When tetragonal Be1 O2 Zn1 [I-42d, tetragonal] is calculated with hybrid DFT (HSE06), the calculated minimum direct band gap is 4.65 eV. We ran hybrid DFT (HSE06) on tetragonal Cu1 Nd1 O1 Te1 [P4/nmm, tetragonal] (remark: 4f levels left out) and found that its calculated minimum direct band gap is 2.60 eV and its calculated energy gap including spin-orbit interaction is 2.04 eV. Measurements on it find a band gap of 2.26 eV (293 K, optical absorption edge). We ran hybrid DFT (HSE06) on orthorhombic Ba1 Sm2 Te4 [Pnma, orthorhombic] (remark: 4f levels left out) and found that its calculated minimum direct band gap is 1.41 eV and its calculated energy gap including spin-orbit interaction is 1.20 eV. When cubic ordered Mg0.25Hg0.75Se [P-43m, cubic] is calculated with hybrid DFT (HSE06), the calculated minimum direct band gap is 0.77 eV and the calculated energy gap including spin-orbit interaction is 0.64 eV. We ran hybrid DFT (HSE06) on cubic yttrium oxide [Ia-3, cubic] and found that its calculated minimum direct band gap is 5.71 eV. Experiment gives it a band gap of 5.6 eV (cubic). When trigonal O14 Rb3 V5 [P31m, trigonal] is calculated with hybrid DFT (HSE06), the calculated minimum direct band gap is 3.57 eV and the calculated energy gap including spin-orbit interaction is 3.48 eV. We ran hybrid DFT (HSE06) on rhombohedral F6 Ni1 Ti1 [R-3, rhombohedral] and found that its calculated minimum direct band gap is 5.01 eV. When hexagonal O8 Sn3 Zn2 [P6_3mc, hexagonal] is calculated with hybrid DFT (HSE06), the calculated minimum direct band gap is 3.36 eV, the calculated energy gap including spin-orbit interaction is 3.29 eV, the mass density is 6.46 g/cc and the energy relative to competing phases is 80 meV atom⁻¹. When CdZn4O5 [I-4m2] is calculated with hybrid DFT (HSE06), the calculated minimum direct band gap is 1.89 eV and the calculated energy gap including spin-orbit interaction is 1.88 eV. We ran hybrid DFT (HSE06) on rhombohedral perovskite potassium niobate and found that its calculated minimum direct band gap is 4.63 eV. When trigonal Li2SiF6 (lithium hexafluorosilicate) [P321, trigonal] is calculated with hybrid DFT (HSE06), the calculated minimum direct band gap is 11.14 eV. We ran hybrid DFT (HSE06) on triclinic nickel metavanadate and found that its calculated minimum direct band gap is 3.11 eV. When CaRh2O4 [Pnma] is calculated with hybrid DFT (HSE06), the calculated minimum direct band gap is 2.77 eV. We ran hybrid DFT (HSE06) on trigonal Ba3MnNb2O9 (barium manganese niobate) [P-3m1, trigonal] and found that its calculated minimum direct band gap is 2.98 eV. When hexagonal Ca1 In2 P2 [P6_3/mmc, hexagonal] is calculated with hybrid DFT (HSE06), the calculated minimum direct band gap is 1.26 eV. We ran hybrid DFT (HSE06) on high-temperature hexagonal barium aluminate and found that its calculated minimum direct band gap is 5.81 eV. Experiment gives BaAl2O4 (P63) an optical gap of 6.5 eV (roughly, at 10 K, by ultraviolet excitation spectroscopy, on a powder). When monoclinic InNbO4 (indium niobate) [P2/c, monoclinic] is calculated with hybrid DFT (HSE06), the calculated minimum direct band gap is 4.94 eV. We ran r2SCANh on orthorhombic Sc1 Se3 Y1 [Cmcm, orthorhombic] and found that its calculated minimum direct band gap is 1.51 eV, its mass density is 5.21 g/cc and its energy relative to competing phases is 24 meV atom⁻¹. When monoclinic O12 P4 Sn1 Zn1 [P2_1/c, monoclinic] (no spin) is calculated with DFT (r2SCAN), the calculated minimum direct band gap is 4.34 eV. When monoclinic Bi2 O13 P4 [C2/c, monoclinic] is calculated with hybrid DFT (HSE06), the calculated minimum direct band gap is 6.39 eV. When Cu2BeSiSe4 [I-42m] is calculated with DFT (r2SCAN), the calculated minimum direct band gap is 1.02 eV. When Ba2Zn2(PO4)2(SeO3) [P21/c] is calculated with hybrid DFT (HSE06), the calculated minimum direct band gap is 6.35 eV. We ran HSE06+D3 on tetragonal ordered MgTe0.5Se0.5 [I-42d, tetragonal] and found that its calculated minimum direct band gap is 3.46 eV, its calculated energy gap including spin-orbit interaction is 3.27 eV, its mass density is 3.73 g/cc and its energy relative to competing phases is 87 meV atom⁻¹. When trigonal Ca2 O12 Sc6 Sr1 [P-3, trigonal] is calculated with hybrid DFT (HSE06), the calculated minimum direct band gap is 4.61 eV.